Computed values

Formula & Symmetry & System & expt. & Functional & Remark & Theoretical bandgap energy [eV] \\
\hline
AlSc₃N₄ & P4̄3m & +1.5% [110] uniaxial strain & - & PBEsol & - & 2.4 \\
rocksalt LaN & Fm3̄m & (001) biaxial strain, ε∥ = +3%, ε⊥ = 0 & - & HSE06 & doubtful: the step to a band edge, which was taken from another method's bands, may not hold here & 0.9 \\
GeSi2O6 & C222 & - & - & r2SCAN & - & 5.4 \\
Ni₃PtCo₃ & R3m & +2% [0001] uniaxial strain & - & PBEsol & - & 0.0 \\
SnTiBa₂O₆ & P4/mmm & (100) biaxial strain, ε∥ = -2.4%, ε⊥ = 0 & - & r2SCAN & - & 2.4 \\
Rh2P & Pnma & - & Rh2P (C1, Fm-3m): band gap = 0 eV (a metal, no gap) & PBEsol & - & 0.0 \\
Al₂GeSiO₇ & Cm & - & - & PBEsol0 & - & 6.0 \\
Cr₄AlCuS₈ & F4̄3m & (001) biaxial strain, ε∥ = +1.5%, ε⊥ = 0 & - & PBEsol & doubtful: the gap is so narrow that the bands may be crossed or inverted & 0.1 \\
SnO & Cmc2₁ & at 6 GPa & SnO (P4/nmm) at ambient pressure: band gap = 0.7 eV (indirect, approximate) & GW (G0W0@PBE) & - & 1.0 \\
AlIn₂N₃ & I4̄m2 & - & - & GW (G0W0@PBE) & - & 0.9 \\
ScAlO3 & R3c & on the lattice of InAlO3 & - & PBEsol & - & 4.6 \\
Al₃SbAs₂ & P3m1 & - & - & GW (G0W0@PBE) & - & 1.2 \\
ZrHfO₄ & P4̄m2 & (100) biaxial strain, ε∥ = +3%, ε⊥ = 0 & - & HSE06 & - & 5.8 \\
Sb2Si3O9 & P63/m & - & - & HSE06@PBE & - & 5.4 \\
GaSc₃O₆ & R3 & (112̄0) biaxial strain, ε∥ = +3%, ε⊥ = 0 & - & PBEsol0 & - & 6.5 \\
VNbO4 & P-421m & - & - & PBE & - & 0.0 \\
NbIrS & Pmn2₁ & lattice fixed to that of IrSbS & - & PBEsol & - & 0.3 \\
Ga₄TeSe₂S & P3m1 & - & - & HSE06@PBE & - & 1.0 \\
Ag₂NbZr & Amm2 & - & - & PBEsol & - & 0.0 \\
H₁₂CuSnN₂O₆ & P1̄ & - & - & HSE06 & - & 4.0 \\
ZrGe₃O₈ & C222 & - & - & PBEsol & - & 2.6 \\
β-WSi₂ & - & - & WSi2 (hexagonal, P6222): band gap = 0.4 eV (film, from temperature dependence of resistivity, resistivity versus temperature) & HSE06 & - & 0.4 \\
In₂ScYN₄ & P2/m & - & - & GW (G0W0@PBE) & - & 2.6 \\
TaNb2P3 & P-6m2 & - & - & r2SCAN & - & 0.0 \\
Sn₂BiNaO₆ & P4mm & lattice fixed to that of NaBiTi₂O₆ & - & r2SCAN & doubtful: it relaxed to a cell whose proportions differ from the given one's by over 8% & 3.2 \\
WZrSnS₆ & P3m1 & lattice fixed to that of SnZrWSe₆ & - & LDA & - & 0.0 \\
CsRbZrF6 & P-3m1 & +1.5% uniaxial strain along [1-100] & - & PBEsol & - & 6.9 \\
GaBiAg₂O₄ & P3̄m1 & - & - & HSE06@PBE & - & 1.4 \\
Pb3SnTi2O9 & Pm & - & - & LDA & - & 2.2 \\
orthorhombic ScLaO₃ & - & +3% [100] uniaxial strain & unstrained ScLaO3 (Pnma): band gap = 6.0 eV (onset of optical conductivity) & HSE06 & - & 5.8 \\
MoRe3 & P63/mmc & - & - & revPBE & - & 0.0 \\
Cd3ZnO4 & P-43m & - & Cd3ZnO4 (alloy, Fm-3m): optical gap = 2.8 eV & B3LYP & - & 1.5 \\